Calculated properties

Q: What does the study of adsorption in BEEF-vdW (on RPBE's structures) give for the (0001) face of RbTa8C4Se8 (#164) (slab: large)?
A: The σ_BEEF-vdW(ΔE_ads(O)) is 0.13 eV.

Task: estimate the the study of doping limits (r2SCAN+rVV10, against HSE06's band edges) result for AgAl5S8 (#51).
Answer: CBM energy minus n-type Fermi-level pinning energy 0.77 eV, lowest Fermi level attainable by p-type doping, referenced to the VBM 0.38 eV and min(n-type doping limit below CBM, p-type doping limit above VBM) 0.38 eV

Task: estimate the HSE06 with spin-orbit coupling result for InAl4Sb5 (Imm2).
Answer: computed electronic band gap 1.40 eV

Task: estimate the r2SCAN meta-GGA result for Ta3Ru (#223).
Answer: theoretical density 15.80 g/cc, E_compound − E_competing phases 15 meV/atom, energy of cohesion 7.84 eV/atom and DOS at the Fermi level 0.64 per eV per atom

Task: estimate the r2SCAN meta-GGA result for CrAlSi (#43).
Answer: magnetic moment per atom 0.33 μ_B/atom

Task: estimate the r2SCAN+rVV10 result for the (001) face of silicon dichloride (SiCl2) (#62).
Answer: IP 6.18 eV

Q: What does r2SCAN meta-GGA give for Zr4Ni2O (Fd-3m) (remark: the magnetic order is undecided)?
A: The maximum atomic magnetic moment μ_max is 0.18 Bohr magnetons, the spontaneous magnetization is 0.07 T and the magnitude of the spin polarization at the Fermi level is 47 %.

Task: estimate the DD-RSH-CAM with spin-orbit coupling result for CsAg2I3 (P21).
Answer: computed Eg^dir − Eg (DD-RSH-CAM) 0.00 eV

Task: estimate the r2SCAN meta-GGA result for the (0001) surface of Ti2Be2C3 (R-3m).
Answer: work function 3.88 eV

Task: estimate the r2SCAN+rVV10 result for Ca2Mg4AsP3 (#164).
Answer: theoretical density 2.63 g/cc, E_compound − E_competing phases 3 meV/atom and energy of cohesion 3.68 eV/atom

Task: estimate the HSE06 hybrid DFT result for Al(PO3NH3)(SO4) (#143).
Answer: computed electronic band gap 7.83 eV

Q: What does r2SCANh give for Mg8Be8Sn16BiP31 (#1)?
A: The heat of formation is -0.32 eV/atom.

Task: estimate the HSE06 hybrid DFT result for Rb3DySc2O6 (#193) (remark: 4f levels left out).
Answer: computed minimum direct band gap 5.18 eV and computed electronic band gap Eg with SOC included 5.10 eV

Q: What does r2SCAN+rVV10 give for RbLi2Bi3Te3S3 (#12)?
A: The computed electronic band gap is 1.55 eV.

Q: What does r2SCAN meta-GGA give for La6Nb5SiO24 (P-1)?
A: The average volume per atom is 13.9 Å³ per atom.

Q: What does HSE06 with spin-orbit coupling where it matters, over all directions give for CaGa4O7 (#15)?
A: The effective mass of electrons is 0.38 m_e.

Task: estimate the r2SCAN meta-GGA result for Ti2Pt2C (P-3m1).
Answer: magnetic moment per atom 0.00 μ_B/atom

Q: What does r2SCAN+rVV10 give for MoRe16OsAs42 (Cm)?
A: The theoretical density is 10.52 g/cc, the E_compound − E_competing phases is 20 meV/atom, the energy of cohesion is 4.58 eV/atom and the DOS at the Fermi level is 0.34 per eV per atom.

Task: estimate the r2SCAN meta-GGA result for SmCoGe2 (#63).
Answer: average volume per atom 18.0 Å³ per atom

Q: What does r2SCAN+rVV10 give for BiMg3Al5Te9 (P1)?
A: The heat of formation is -0.63 eV/atom.

Task: estimate the r2SCAN meta-GGA result for GaTaW8Se3S15 (#164).
Answer: shear elastic modulus 26 GPa and elastic modulus (E) 62 GPa

Q: What does r2SCAN+rVV10, against HSE06's band edges give for interstitial Cl in BeAl2O4 (Fd-3m)?
A: The donor ionization energy ΔED from the conduction band edge is 3.72 eV, the acceptor level position above Ev is 5.56 eV and the min(ET − EV, EC − ET) for the deepest defect level is 3.72 eV.

Q: What does r2SCAN meta-GGA give for the (101) face of Sr20Ge11 (#38)?
A: The non-dissociative CH4 adsorption energy with the r2SCAN functional is -0.16 eV.

Task: estimate the r2SCAN meta-GGA result for the (02-21) face of Zr2VAl3 (#166).
Answer: γ_surf 1.93 J/m2

Q: What does r2SCAN+rVV10 give for LiYMgTe3 (#182)?
A: The average volume per atom is 27.7 Å³ per atom.

Task: estimate the r2SCAN+rVV10 result for the (10-14) face of RbDyS2 (#166) (remark: 4f levels left out).
Answer: IP 4.80 eV

Q: What does HSE06 hybrid DFT give for ScAl3N4 (#221)?
A: The computed electronic band gap is 3.40 eV.

Task: estimate the G0W0 from r2SCAN (with r2SCAN's spin-orbit coupling added) result for rhombohedral germanium monoselenide (#160).
Answer: computed direct bandgap Eg,dir (G0W0 with SOC) 0.82 eV and smallest vertical gap minus band gap by single-shot GW including spin-orbit effects 0.23 eV

Task: estimate the r2SCAN meta-GGA result for PrNi9Si2 (#141).
Answer: average volume per atom 12.2 Å³ per atom

Q: What does r2SCAN+rVV10 give for ilmenite-type LiAsO3 (R-3)?
A: The average volume per atom is 9.4 Å³ per atom.
As measured, LiAsO3 (R-3) has a volume of 9.48 Å³/atom (diffraction).

Q: What does r2SCAN meta-GGA give for the (120) surface of Al3BO6 (Pnma)?
A: The γ_surf is 1.93 J/m2.

Task: estimate the r2SCAN meta-GGA result for Lu17Al15O48 (#2).
Answer: theoretical density 8.50 g/cc, E_compound − E_competing phases 32 meV/atom and energy of cohesion 6.90 eV/atom